{"formula": "InS", "sg": "C2/m", "xc": "GW (G0W0 from PBE)", "theoretical minimum direct energy gap [eV]": 1.956, "observed": "InS (β, orthorhombic): smallest direct gap = 2.58 eV"}
{"formula": "NbMo2S3Se3", "sg": "P3m1", "xc": "SevenNet-l3i5 (machine-learned potential)", "remark": "doubtful: it includes the strain energy of another functional's geometry", "enthalpy of formation [eV atom⁻¹]": -0.78}
{"formula": "PdTe2", "sg": "P-3m1", "case": "-3% biaxial strain in the (0001) plane", "xc": "PBEsol", "atomic volume [Å³/atom]": 23.3, "observed": "unstrained PdTe2 (P-3m1): volume = 23.90 Å³/atom (113 K, diffraction)"}
{"formula": "WMoS3Se", "sg": "P3m1, #156", "case": "(0001)-plane biaxial strain: -1.5%, cell clamped out of plane", "xc": "PBE+D3(BJ)", "mean NN distance [Å]": 2.416, "shortest bond length from W to its first coordination sphere [Å]": 2.396, "distance from W to its farthest first-shell neighbor [Å]": 2.517}
{"formula": "Sr2MoO4", "sg": "I4/mmm, #139", "case": "at a pressure of 6 GPa", "xc": "revPBE", "D(E) averaged from about 0.2 eV below to about 0.2 eV above EF [states/eV per atom]": 0.333}
{"formula": "In2VCS", "sg": "P-6m2", "xc": "PET-OMat-S (machine-learned potential)", "stiffness matrix element C44 [GPa]": 8.54}
{"formula": "Ba3Zn2As4", "sg": "C2/m, #12", "xc": "PET-OMat-S (machine-learned potential)", "atomic volume [Å³/atom]": 28.9, "observed": "volume = 28.08 Å³/atom (296 K, diffraction)"}
{"formula": "wurtzite ZnTe", "xc": "PBEsol", "theoretical minimum direct energy gap [eV]": 1.288, "observed": "ZnTe (P63mc): band gap = 2.3 eV (nanostructure, micro-photoluminescence of single nanowires at room temperature)"}
{"formula": "CuPt-ordered InGaP2", "case": "+1% isotropic strain within the (0001) plane", "xc": "LDA", "theoretical E_gap [eV]": 0.55, "observed": "unstrained Ga0.5In0.5P (CuPt-ordered, R3m): band gap = 1.85 eV (298 K, ordered alloy, smallest gap observed)"}
{"formula": "MgTi2O4 spinel", "sg": "Fd-3m, #227", "xc": "PBEsol", "atomic volume [Å³/atom]": 10.7}
{"formula": "NbWMo2Ge8", "sg": "Pmmm, #47", "case": "uniaxially strained by +1% along [100]", "xc": "PBEsol", "D(E) averaged from about 0.4 eV below to about 0.4 eV above EF [states/eV per atom]": 0.292, "E_strain [meV/atom]": 0.959, "uniaxial stress σ (positive in tension) [GPa]": 2.236}
{"formula": "Au2Bi", "sg": "Fd-3m", "case": "at 0.5 GPa", "xc": "PBE", "D(E) averaged from about 0.2 eV below to about 0.2 eV above EF [states/eV per atom]": 0.230}
{"formula": "alpha-Rh2O3", "xc": "HSE06", "theoretical E_gap [eV]": 2.49, "observed": "optical gap = 1.22 eV (corundum, 298 K, indirect, reflectance)"}
{"formula": "4H-SiC", "case": "(0001)-plane biaxial strain: +3%, cell clamped out of plane", "xc": "PBEsol+D3", "mh* (harmonic average over directions) [mₑ]": 0.518, "E_strain [meV/atom]": 33.36, "average in-plane normal stress (+ tensile, − compressive) [GPa]": 16.22, "observed": "unstrained SiC (4H, P63mc): hole mass = 1 m_e (density-of-states)"}
{"formula": "HP3-SiS2", "case": "+1.6% isotropic strain within the (001) plane", "xc": "PBE", "E_strain [meV/atom]": 0.777, "average in-plane normal stress (+ tensile, − compressive) [GPa]": 0.396}
{"formula": "alpha-cristobalite SiO2", "sg": "P4_12_12, #92", "case": "uniaxially strained by +1% along [001]", "xc": "LDA", "theoretical minimum direct energy gap [eV]": 5.403, "observed": "unstrained SiO2 (P42/mnm): optical gap = 8.75 eV (single crystal, 290 K, optical absorption threshold)"}